Computed values

Experiment gives YRh2 (Fd-3m) a = 7.488 Å (C15 Cu2Mg type). When YRh2 [Fd-3m] is calculated with B3LYP, the lattice parameter along the a axis is 7.575 Å.

In experiments on CeRu4P12 (Im-3), a = 8.038 Å (X-ray diffraction). We ran PBE0 on CeRu4P12 [Im-3] and found that its lattice parameter along the a axis is 8.018 Å.

Experimentally, PbFeO(BO3) (Pnma) has a = 7.009, b = 5.941, c = 8.334 Å (293 K, diffraction, on the paper's own axes). When PbFeO(BO3) [Pnma, no. 62] is calculated with rVV10, the lattice parameter along the a axis is 6.574 Å, the b is 5.983 Å and the c-axis length is 8.878 Å.

Experiment gives Ba3GeS5 (Pnma) a = 12.053, b = 9.55, c = 8.598 Å (296 K, diffraction, on the paper's own axes). When Ba3GeS5 [Pnma, no. 62] is calculated with r²SCANh, the lattice parameter along the a axis is 12.099 Å, the b is 9.586 Å and the c-axis length is 8.669 Å.